BiSb₃Te₆ (Cm)
functional: r2SCAN+D3(BJ)
volume: 33.7 Å³ per atom

Ga4AlBN6 (R3), at 8 GPa
functional: mBEEF
remark: doubtful: the pseudopotential, basis or grid may have caused an error
volume: 9.8 Å³ per atom

CaZn2PBr3 (Pm)
functional: WC
volume: 26.5 Å³ per atom

BaIr₂O₆ (P3̄1m)
functional: r²SCAN
volume: 15.1 Å³ per atom

LiIn₃Sb₂Te₂ (P4̄m2)
functional: r2SCAN+SOC
volume: 34.3 Å³ per atom

Rb₂YScS₄ (P2/m)
functional: r2SCANh
volume: 25.8 Å³ per atom

Rb₂LiBiCl₆ (Fm3̄m)
functional: PBEsol
volume: 28.1 Å³ per atom

LaMg₄Ge₃ (P4/mmm)
functional: vdW-DF-C09
volume: 22.0 Å³ per atom

TlInCd2F4Cl2 (I4mm)
functional: LDA
volume: 19.6 Å³ per atom

K₂C₄N₄IBr (C2/m)
functional: SCAN+rVV10
volume: 22.7 Å³ per atom

Ca2Li2SeTeF2 (P4mm)
functional: vdW-DF3-opt2
volume: 18.2 Å³ per atom

CoNiGa₂Ge₂ (P4̄m2)
functional: PET-OMat-S (machine-learned potential)
volume: 14.7 Å³ per atom

SrCd₂F₆ (P3̄1m)
functional: PET-MAD-S 1.6+D3(BJ) (machine-learned potential)
volume: 16.5 Å³ per atom

SbNTe (P2₁/c)
functional: rVV10
volume: 34.5 Å³ per atom

NbO (Pm3̄m), at 10 GPa
functional: PBEsol
volume: 11.8 Å³ per atom
experiment: NbO (Pm-3m) at ambient pressure: volume = 12.44 Å³/atom (diffraction)

YGe₃ (Cmcm)
functional: HSE03
volume: 20.6 Å³ per atom

ZrS₃ (P2₁/m)
functional: LDA
volume: 19.5 Å³ per atom

Y₂SiSe (I4₁/amd)
functional: LDA
volume: 22.9 Å³ per atom

YInGe₂O₇ (C2), +1% biaxial strain in the (001) plane
functional: r²SCAN
volume: 13.5 Å³ per atom

Ba₂OsBiO₆ (R3̄)
functional: vdW-DF2
remark: not the ground state
volume: 16.9 Å³ per atom

Mg₂Zn₂S₃Se (Cmm2)
functional: LDA
volume: 20.9 Å³ per atom

ordered Ga₀.₅Al₀.₅N (R3̄m)
functional: mBEEF
volume: 8.7 Å³ per atom

Ca₂AuCuP₂ (P6̄m2), +1% biaxial strain in the (10-10) plane
functional: HSE06
volume: 20.1 Å³ per atom

Pb₇Ge₄Si (P3m1)
functional: HSEsol+SOC
volume: 31.8 Å³ per atom